First-principles data

[PBE0@PBE] alpha-stannous selenide, -1.6% biaxial strain in the (100) plane: computed E_gap = 1.41 eV [experimental value: unstrained SnSe (orthorhombic, Pnma): band gap = 0.9 eV]
[SevenNet-l3i5 (machine-learned potential)] Cr1 N2 Ti1 in P4/mmm, tetragonal (remark: without LO-TO splitting): highest optical phonon frequency at Γ = 445 cm⁻¹
[GGA-PBEsol] MgCoO2 in Pmc21, -0.75% biaxial strain in the (001) plane: magnetic moment = 0.00 μB per atom
[rSCAN] As1 Na1 in P4/mmm, tetragonal, on the lattice of NaSb: electronic density of states near the Fermi level (within about 0.2 eV) = 0.429 states/eV per atom, average band velocity magnitude at EF = 8.759 10⁵ m/s
[GGA-PBEsol] Ba1 O6 Sr1 V2 in P4/mmm, tetragonal: cell length a = 3.869 Å, lattice parameter c = 7.710 Å, density ρ = 6.083 g/cm^3, ⟨dNN⟩ = 2.077 Å
[PET-OMAD-S (machine-learned potential)] ordered Cd0.5Mg0.5Te in P3m1, trigonal: lowest optical phonon frequency at Γ (imaginary shown as negative) = 30.83 cm⁻¹
[GGA-PBEsol] Al4 S2 Se1 Te1 in Fmm2, orthorhombic: mean atomic volume = 22.6 A^3/atom
[MACE-MPA-0 (machine-learned potential)] Au1 Ni1 O2 in P63/mmc, hexagonal, -3% uniaxial strain along [1-100]: E_strain = 3.602 meV per atom, axial stress under uniaxial loading (tensile positive) = -3.302 GPa
[rev-vdW-DF2] PdSe2 (palladium diselenide) in Pbca, orthorhombic: density ρ = 7.273 g/cm^3, ⟨dNN⟩ = 2.505 Å, cell length a = 6.184 Å, unit-cell edge length b = 6.254 Å, lattice parameter c = 6.243 Å, shortest distance between palladium and a neighbouring atom = 2.588 Å [experimental value: density = 6.77 g/cm³ (distorted pyrite-type orthorhombic), a = 5.741, b = 5.866, c = 7.691 Å (powder, on the paper's own axes)]
[rev-vdW-DF2] Al2 C4 Ta3 Ti3 in P-3m1, trigonal: electronic density of states near the Fermi level (within about 0.4 eV) = 0.321 states/eV per atom
[GGA-PBE] Zn6SSe3Te2 in P3m1, at 3 GPa: mean atomic volume = 23.6 A^3/atom
[PET-MAD-S 1.6 (machine-learned potential)] ordered Sc0.5Ga0.5N in P3m1, trigonal: bulk modulus B = 154 GPa